Simulation summary

[MACE-MPA-0 (machine-learned potential)] SrRuO3 [C2/m], -2% biaxial strain in the (100) plane: cell volume per atom = 13.1 Å³ per atom [experiment: unstrained SrRuO3 (Pnma): volume = 12.08 Å³/atom (diffraction)]
[rigid-ion Morse (force field)] BaSr₂Ti₃O₉ [P-3m1], (0001) plane strained biaxially by +2.25%: cell volume per atom = 12.8 Å³ per atom
[SevenNet-l3i5 (machine-learned potential)] titanium orthosilicate [Pmma]: cell volume per atom = 20.9 Å³ per atom
[PBE+D3(BJ)] SrPbPI [Pmm2]: cell volume per atom = 43.2 Å³ per atom
[GGA-PBE] TiMoRu₂ [P4/mmm]: cell volume per atom = 14.8 Å³ per atom
[GGA-PBEsol] BSbGaAl₂As₅ [R3m]: cell volume per atom = 22.4 Å³ per atom
[LDA] NbMoS₄ [P-6m2], (0001) plane strained biaxially by +3%: cell volume per atom = 18.4 Å³ per atom
[GFN1-xTB (tight binding)] WMo₃S₈ [Pmm2], (010) plane strained biaxially by +2% (remark: doubtful: it relaxed to a cell whose proportions differ from the given one's by over 8%): cell volume per atom = 18.2 Å³ per atom
[PET-OMAD-S (machine-learned potential)] Ba2ZrTiO6 [Fm-3m], at 20 GPa: cell volume per atom = 12.2 Å³ per atom
[GGA-PBEsol] WC-type niobium nitride [P-6m2], (0001) plane strained biaxially by -1%: cell volume per atom = 10.5 Å³ per atom [experiment: unstrained NbN (P-6m2): volume = 10.44 Å³/atom (diffraction)]
[LDA] PdCu₂O₄ [I4₁/a]: cell volume per atom = 9.8 Å³ per atom
[GGA-PBE] CaHfAg₂Sn₄ [P4/mmm], -0.5% uniaxial strain parallel to [110]: cell volume per atom = 23.3 Å³ per atom
[r²SCAN] In5Al3N4P4 [P3m1], +2% biaxial strain in the (0001) plane: cell volume per atom = 18.9 Å³ per atom
[MACE-MPA-0 (machine-learned potential)] Co₃Cu₃Sn₂ [Pmm2], -0.75% uniaxial strain parallel to [010]: cell volume per atom = 13.5 Å³ per atom
[LDA] Ga₂NP [P-6m2]: cell volume per atom = 16.4 Å³ per atom
[GFN1-xTB (tight binding)] SiGe [P3m1], -2% uniaxial strain along [0001]: cell volume per atom = 22.8 Å³ per atom
[MACE-MPA-0+D3(BJ) (machine-learned potential)] Ag₃TaSb₂O₉ [P-3m1]: cell volume per atom = 12.6 Å³ per atom
[PET-OMat-S (machine-learned potential)] NiTi [P21/m]: cell volume per atom = 13.7 Å³ per atom [experiment: volume = 13.70 Å³/atom (diffraction)]
[GGA-PBEsol] CuZnO₂ [R3m]: cell volume per atom = 11.5 Å³ per atom
[ADP (force field)] ZrNb₃ [Cmmm] (remark: doubtful: it relaxed to a cell whose proportions differ from the given one's by over 8%): cell volume per atom = 18.9 Å³ per atom
[GGA-PBEsol] In2GaAlN4 [I-4]: cell volume per atom = 13.0 Å³ per atom
[PBE+D3] Cs₄As₃Cl₃ [Cm], (001) plane strained biaxially by -2%: cell volume per atom = 42.5 Å³ per atom
[PET-OMat-S (machine-learned potential)] CoNiGeSi [Pmm2], (010) plane strained biaxially by +2.4% (remark: doubtful: it relaxed to a cell whose proportions differ from the given one's by over 8%): cell volume per atom = 12.4 Å³ per atom
[GGA-PBE] K₂AgTaS₄ [Fddd]: cell volume per atom = 29.2 Å³ per atom [experiment: volume = 27.69 Å³/atom (diffraction)]
[GGA-PBE] La₂PbS₄ [I-42d], +3% uniaxial strain parallel to [110]: cell volume per atom = 24.7 Å³ per atom
[PET-OMat-S (machine-learned potential)] AgGaSeTe [Fmmm]: cell volume per atom = 24.9 Å³ per atom
[GGA-PBEsol] SnZnO2 [P3m1] (remark: doubtful): cell volume per atom = 14.8 Å³ per atom
[PBE+D3(BJ)] TiVI₆ [P-31m], +0.5% uniaxial strain parallel to [0001]: cell volume per atom = 34.1 Å³ per atom
[PET-OMat-S (machine-learned potential)] Ge₃Sn₃N₈ [Pm], -2% uniaxial strain parallel to [001]: cell volume per atom = 14.7 Å³ per atom
[GGA-PBE] tetragonal ZrOS [P4/nmm], +0.75% biaxial strain in the (001) plane: cell volume per atom = 14.0 Å³ per atom [experiment: unstrained ZrOS (P213): volume = 15.40 Å³/atom (diffraction)]
[PBE+U] NaNiSnO4 [Pmc21]: cell volume per atom = 12.9 Å³ per atom
[GGA-PBE] CrVPt2Cd2 [Cm]: cell volume per atom = 20.0 Å³ per atom